DFT results

L12 scandium trialuminide (space group Pm-3m, cubic) was studied in rev-vdW-DF2, where its formation energy equals -0.5 eV/atom. In the lab, ScAl3 (Pm-3m) shows a formation enthalpy of -174 kJ/mol (L12 ordered cubic, 300 K).